MnTiF6 (space group Fm-3m) (-1.5% biaxial strain in the (111) plane) was studied in DFT-PBEsol, where its average volume per atom equals 15 Å3/atom.
CoNi2AuIn2 (space group P-4m2, no. 115) was studied in MACE-MPA-0 (machine-learned potential) (remark: not the ground state), where its average volume per atom equals 16 Å3/atom.
β-BeO (under biaxial strain of +2% in the (100) plane) was studied in SCAN, where its average volume per atom equals 7 Å3/atom. Experimentally, unstrained BeO (P42/mnm) has a volume of 6.97 Å³/atom (diffraction).
Within MACE-MPA-0 (machine-learned potential), SrMnP (space group P4/nmm) (at 4.5 GPa) is found to have an average volume per atom of 21 Å3/atom.
Within rVV10, NbTi2SnS8 (space group P3m1) is found to have an average volume per atom of 21 Å3/atom.
Ti3Si2O (space group C2/m, no. 12) was studied in DFT (r2SCAN), where its average volume per atom equals 14 Å3/atom.
Within DFT-PBEsol, Li5AgSe4 (space group C2/m) is found to have an average volume per atom of 22 Å3/atom.
Within PET-OMAD-S (machine-learned potential), ordered MgZr0.75Ti0.25O3 (space group P4/mmm, no. 123) (under 2 GPa pressure) is found to have an average volume per atom of 13 Å3/atom.
HfAgZn2 (space group Fm-3m, no. 225) was studied in DFT (r2SCAN), where its average volume per atom equals 16 Å3/atom.
CuNbMo14 (space group Cmmm, no. 65) was studied in DFT-PBEsol, where its average volume per atom equals 15 Å3/atom.
ordered Ba0.75Sr0.25PdTe (space group C2, no. 5) (under biaxial strain of +1.5% in the (010) plane) was studied in DFT (r2SCAN), where its average volume per atom equals 30 Å3/atom.
Within r2SCAN+SOC, V2Ru3Ir3 (space group R-3m) is found to have an average volume per atom of 14 Å3/atom.
Within PET-OMAD-S+D3(BJ) (machine-learned potential), orthorhombic BaSi2 (under biaxial strain of +0.75% in the (010) plane) is found to have an average volume per atom of 27 Å3/atom. As measured, unstrained BaSi2 (Pnma) has a volume of 29.03 Å³/atom (diffraction).
Within DFT-PBEsol, NaPuCO5 (space group P6_3/mmc, no. 194) (under biaxial strain of +1.2% in the (11-20) plane) is found to have an average volume per atom of 13 Å3/atom.
MgCdHg2S4 (space group R3m) was studied in DFT (r2SCAN), where its average volume per atom equals 25 Å3/atom.
Li4CuBr5 (space group R3m, no. 160) (-1% [11-20] uniaxial strain) was studied in DFT-PBEsol, where its average volume per atom equals 24 Å3/atom.
Gd2ScO2 (space group I4/mmm, no. 139) was studied in DFT-PBEsol, where its average volume per atom equals 23 Å3/atom.
Within rVV10, ordered SnS0.5Se1.5 (space group C2/m, no. 12) (C2/m chemical order, 39% hetero-pairs) is found to have an average volume per atom of 32 Å3/atom.
Within DFT-PBEsol, LiCuAg3Zn4 (space group Imm2) is found to have an average volume per atom of 14 Å3/atom.
Within HSE06+D3, C16H8N2 (space group P-1, no. 2) (under 1.5 GPa pressure) is found to have an average volume per atom of 10 Å3/atom. When C16H8N2 (P-1) at ambient pressure is measured, the volume is 10.40 Å³/atom (293 K, diffraction).
Within PBEsol+D3(BJ), CClP (space group I4mm, no. 107) (under 1.5 GPa pressure) is found to have an average volume per atom of 24 Å3/atom.
Hf7P3 (space group P6_3mc, no. 186) was studied in DFT (r2SCAN), where its average volume per atom equals 19 Å3/atom.
Within DFT (r2SCAN), RbZnCrF6 (space group P312, no. 149) is found to have an average volume per atom of 16 Å3/atom.
K2SrPbGe2O7 (space group P3, no. 143) was studied in SevenNet-0 (machine-learned potential), where its average volume per atom equals 19 Å3/atom.
Within rev-vdW-DF2, Bi2STe2 (space group P2/m, no. 10) is found to have an average volume per atom of 32 Å3/atom. As measured, Bi2STe2 (R-3m) has a volume of 32.29 Å³/atom (diffraction).
Within LAK, TiZr2Cu (space group P4mm, no. 99) is found to have an average volume per atom of 20 Å3/atom.
TiVN2 (space group R-3m, no. 166) was studied in optPBE-vdW, where its average volume per atom equals 9 Å3/atom.
Within DFT (LDA), MgCoIrSn (space group F-43m, no. 216) is found to have an average volume per atom of 14 Å3/atom.
alpha-WC (-1.2% [1-100] uniaxial strain) was studied in DFT (LDA), where its average volume per atom equals 10 Å3/atom. Experimentally, unstrained WC (P-6m2) has a volume of 10.38 Å³/atom (diffraction).
Within DFT-PBEsol, Sr2CaLaNi8 (space group R3m, no. 160) (under 4 GPa pressure) is found to have an average volume per atom of 15 Å3/atom.
Within hybrid DFT (HSE06), ordered HfZrMo0.75W0.25Ir (space group P-43m, no. 215) is found to have an average volume per atom of 18 Å3/atom.
Within DFT-PBEsol, Chevrel-phase Mo3S4 (-2.25% [1-100] uniaxial strain) is found to have an average volume per atom of 19 Å3/atom. In the lab, unstrained Mo3S4 (R-3) shows a volume of 18.99 Å³/atom (diffraction).